gallium sesquisulfide (Ga2S3) (C222_1)
functional: r2SCAN+rVV10
volume: 21 Å³ per atom
experimental value: Ga2S3 (Cc): volume 21.34 Å³/atom (294 K, diffraction)

Sc2Mn3Ni (R-3m), (11-20) surface
functional: r2SCAN
surface energy: 1.7 J/m²

O4SiTa (P1)
functional: r2SCAN
density: 5.28 g/cm³
energy above competing phases: 117 meV/atom
cohesive energy: 6.85 eV/atom

As2Ba3Fe2O5Sc2 (I4/mmm)
functional: r2SCAN
density: 5.69 g/cm³
cohesive energy: 5.59 eV/atom